cubic Sr2NiWO6 (Fm-3m) | r2SCAN meta-GGA | highest spin magnetic moment among all atomic sites: 1.681 μ_B; vs experiment: Sr2NiWO6 (I4/m): ordered moment 1.9 μB (for Ni, give or take 0.2, at 1.5 K, by neutron diffraction, on a powder)
rhombohedral MnO (manganese oxide) (R-3m, no. 166) | DFT-LDA | highest spin magnetic moment among all atomic sites: 4.184 μ_B; vs experiment: ordered moment 4.61 μB (for Mn, 2 K, neutron powder diffraction)
BiFeO3 (R3m) | vdW-DF-C09 | highest spin magnetic moment among all atomic sites: 3.642 μ_B; vs experiment: BiFeO3 (perovskite, R3c): ordered moment 3.7 μB (for Fe, neutron diffraction)
trigonal Ti2ReMoS8 (titanium rhenium molybdenum sulfide) (P3m1, no. 156) | DFT (PBEsol) | highest spin magnetic moment among all atomic sites: 0.000 μ_B
triclinic ZrTi2NbO8 (zirconium titanium niobium oxide) (P-1, no. 2) | LDA (VWN) | highest spin magnetic moment among all atomic sites: 0.000 μ_B
HfVO4 (P-4m2), at 3 GPa | LAK | highest spin magnetic moment among all atomic sites: 1.100 μ_B
cubic FeCo2Si (iron cobalt silicide) (Fm-3m, no. 225) | DFT (PBEsol) | highest spin magnetic moment among all atomic sites: 2.667 μ_B | Poisson's ratio from the Hill-averaged bulk and shear moduli: 0.338 | longitudinal acoustic velocity (polycrystalline average): 6.620 km/s | v_t (polycrystal): 3.276 km/s | Debye temperature Θ_D from the average sound velocity: 497.4 K; vs experiment: ordered moment 2.6 μB (L2_1 full Heusler, for Fe, 300 K, XMCD at L2)
cubic Eu3Pd20As6 (europium palladium arsenide) (Fm-3m, no. 225) | PBE+U | highest spin magnetic moment among all atomic sites: 6.730 μ_B
rhombohedral PbCu3Cr4O12 (lead copper chromium oxide) (R-3, no. 148) | PBE+U | highest spin magnetic moment among all atomic sites: 2.820 μ_B
tetragonal Nd2PdO4 (neodymium palladium oxide) (I4/mmm, no. 139) | r2SCAN meta-GGA | highest spin magnetic moment among all atomic sites: 2.909 μ_B
rhombohedral NiCdTi2O6 (nickel cadmium titanium oxide) (R3, no. 146) | WC | highest spin magnetic moment among all atomic sites: 1.517 μ_B
hexagonal intermetallic Mn3Sn (P63/mmc, no. 194) | DFT (PBEsol) | highest spin magnetic moment among all atomic sites: 1.611 μ_B; vs experiment: ordered moment 3 μB (for Mn, by neutron diffraction)
Au4MnWO6 (P-1) | r2SCAN meta-GGA | highest spin magnetic moment among all atomic sites: 2.910 μ_B
trigonal Hf3VS8 (hafnium vanadium sulfide) (P-3m1, no. 164), ε_biax = +2% in the (0001) plane, all other strains zero | rVV10 | highest spin magnetic moment among all atomic sites: 1.190 μ_B | energy difference ΔE with respect to the unstrained lattice: 8.092 meV atom⁻¹ | mean in-plane stress σ_∥ (positive = tensile): 2.873 GPa
rhombohedral Gd2Ti6Fe8Ge3 (gadolinium titanium iron germanide) (R-3m, no. 166) | PBE+U | highest spin magnetic moment among all atomic sites: 7.010 μ_B
Mg2LaNiCu8 (P63/mmc) | DFT (PBE) | highest spin magnetic moment among all atomic sites: 0.000 μ_B
tetragonal SrGdMn2O5 (strontium gadolinium manganese oxide) (I4/mmm, no. 139) | PBE+U | highest spin magnetic moment among all atomic sites: 6.820 μ_B
monoclinic Ag2NiGeO4 (Pc, no. 7) | PBE+U | highest spin magnetic moment among all atomic sites: 1.790 μ_B
tetragonal NaLaRu2O6 (sodium lanthanum ruthenium oxide) (I-42m, no. 121), -1.6% (001) biaxial strain | DFT (PBE) | highest spin magnetic moment among all atomic sites: 1.042 μ_B | energy difference ΔE with respect to the unstrained lattice: 5.812 meV atom⁻¹ | mean in-plane stress σ_∥ (positive = tensile): -4.795 GPa
monoclinic MnCl2 (manganese chloride) (C2/m, no. 12), under uniaxial strain of +2% in the [100] direction | rev-vdW-DF2 | highest spin magnetic moment among all atomic sites: 4.405 μ_B | energy difference ΔE with respect to the unstrained lattice: 1.195 meV atom⁻¹ | uniaxial stress (+ tensile, − compressive): 0.985 GPa
CuCrV2O8 (C2/m) | r2SCAN meta-GGA | highest spin magnetic moment among all atomic sites: 2.680 μ_B
orthorhombic ZnMnNiO4 (zinc manganese nickel oxide) (Imma, no. 74) | DFT (PBE) (remark: doubtful) | highest spin magnetic moment among all atomic sites: 2.343 μ_B
Cu2MnBr6 (copper manganese bromide), 2D sheet, both in-plane lattice constants changed by +1.5% | DFT-LDA | highest spin magnetic moment among all atomic sites: 3.227 μ_B
CdI2-type CoBr2, FM | r2SCAN meta-GGA | highest spin magnetic moment among all atomic sites: 2.573 μ_B; vs experiment: CoBr2 (P-3m1): ordered moment 2.86 μB (for Co, 4.2 K)